orthorhombic In2S2Te in Immm, orthorhombic
functional: r2SCAN
ΔHf: -0.52 eV per atom

orthorhombic CaFeIrGe2 in F222, orthorhombic, ordered F222 structure
functional: PBEsol
remark: doubtful: it relaxed to a cell whose proportions differ from the given one's by over 8%
net magnetization: 0.07 μ_B/atom

FrKNaP in P-3m1
functional: r2SCAN
bulk modulus B0: 8 GPa

CaSe2 in C2/c
functional: PBEsol
unit-cell edge length a: 9.288 Å
unit-cell edge length b: 4.497 Å
c-axis lattice parameter: 8.284 Å
density ρ: 4.402 g/cm³
mean nearest-neighbour distance: 2.634 Å
β angle of the conventional unit cell: 120.3 deg

rhombohedral InBiSe2 in R3m, rhombohedral, R3m ordering, 55% unlike pairs
functional: HSE06
remark: doubtful: it includes the strain energy of another functional's geometry
energy relative to the R3m ordering with 40% unlike pairs: 29.87 meV per atom

hexagonal lithium niobite (LiNbO2) in P6_3/mmc, hexagonal
functional: r2SCAN
hole effective mass (harmonic mean over directions): 0.660 m_e

orthorhombic Ga4NAs3 in Pmm2, orthorhombic
functional: PBEsol
atomic volume: 19.3 Å³ per atom

rhombohedral FeNiHf2O6 in R3, rhombohedral
functional: HSE06
net magnetization: 0.60 μ_B/atom

tetragonal Cs2IrBr5 in P4/mmm, tetragonal
functional: revTPSS
electronic DOS in a window of about ±0.2 eV centered on the Fermi energy: 0.976 states/eV per atom

tetragonal NaLiWO4 in I-4, tetragonal, in the unit cell of NaLiCrO4
functional: PBEsol
remark: doubtful
electron band mass: 1.75 m_e

monoclinic Sc2Mg3Ge in Pm, monoclinic
functional: MGGAC
electronic DOS in a window of about ±0.2 eV centered on the Fermi energy: 0.736 states/eV per atom

monoclinic Ca2Al3Ga5 in Pm, monoclinic
functional: PET-OMAD-S (machine-learned potential)
ΔHf: -0.34 eV per atom

tetragonal ZrTiGe2O8 in I-4, tetragonal, (001) biaxial strain, ε = +2.4%
functional: PBEsol
hole effective mass (harmonic mean over directions): 0.973 m_e
E(ε) − E(0): 16.30 meV per atom
⟨σ∥⟩ (tension positive): 10.65 GPa

tetragonal NaNbWO6 in P-42_1m, tetragonal, (001) biaxial strain, ε = +0.5%
functional: DD-RSH-CAM
theoretical Eg: 4.95 eV

orthorhombic MgScNO in Pbcm, orthorhombic, at 6 GPa
functional: HSE06
remark: doubtful
hole effective mass (harmonic mean over directions): 0.492 m_e

monoclinic Cu2ZnGeSTe3 in Cm, monoclinic, (001) biaxial strain, ε = -2.4%
functional: MACE-MPA-0 (machine-learned potential)
atomic volume: 25.3 Å³ per atom

monoclinic Si2H2Cl4 in P2_1/c, monoclinic, at 3 GPa
functional: rVV10
remark: without LO-TO splitting
highest Γ-point phonon frequency: 2270 cm⁻¹

orthorhombic Pd5Al in Pmmn, orthorhombic
functional: PBEsol
atomic volume: 14.3 Å³ per atom

tetragonal Bi4Sn3O12 in I4/mmm, tetragonal
functional: HSE06+D3(BJ)
theoretical smallest valence-to-conduction band gap at the same k-point: 3.546 eV

monoclinic V2GaO6 in C2/m, monoclinic
functional: optB88-vdW
net magnetization: 0.11 μ_B/atom

orthorhombic tin(II) sulfide (SnS) in Pmn2_1, orthorhombic
functional: LDA
atomic volume: 23.2 Å³ per atom
experimental value: SnS (Pnma): volume 24.54 Å³/atom (diffraction)

monoclinic C7H6N2 in P2_1, monoclinic, at 1 GPa
functional: HSE06+BSE
Eb^exc of the direct-exciton ground state: 1.207 eV
energy of the first bright exciton: 3.237 eV
refractive index at 589 nm including excitonic effects: 1.991

orthorhombic Sr2AuAl in Amm2, orthorhombic
functional: rev-vdW-DF2
electronic DOS in a window of about ±0.2 eV centered on the Fermi energy: 0.841 states/eV per atom
Fermi velocity averaged over the Fermi surface: 3.662 10⁵ m/s

URh2Si2 in I4/mmm
functional: rVV10
ΔHf: -0.79 eV per atom

tetragonal UFeGa5 in P4/mmm, tetragonal, +3% strain applied along the [110] axis
functional: optB88-vdW
net magnetization: 0.00 μ_B/atom

tetragonal CoAl2 in I4/mmm, tetragonal
functional: HISS
theoretical Eg: 0.00 eV

stannite copper cadmium germanium selenide, -1.2% strain applied along the [110] axis
functional: MACE-MPA-0 (machine-learned potential)
atomic volume: 23.9 Å³ per atom

Sr2In3GaO8 in R-3m
functional: r²SCAN+rVV10
theoretical smallest valence-to-conduction band gap at the same k-point: 2.324 eV

trigonal Zr2Ni12Si7 in P-3, trigonal, (11-20) biaxial strain, ε = -3.6%
functional: PET-OMAD-S (machine-learned potential)
atomic volume: 11.7 Å³ per atom

Ti3Pt5 in P2/m
functional: PBEsol
atomic volume: 15.0 Å³ per atom
experimental value: Ti3Pt5 (Ibam): volume 15.21 Å³/atom (diffraction)

GaBN2 in R3m
functional: PET-OMAD-S (machine-learned potential)
ΔHf: -0.59 eV per atom

tetragonal Pd2AuTl in P4_2/mmc, tetragonal
functional: r2SCAN
remark: doubtful
energy relative to the Fm-3m ordering: 29.76 meV per atom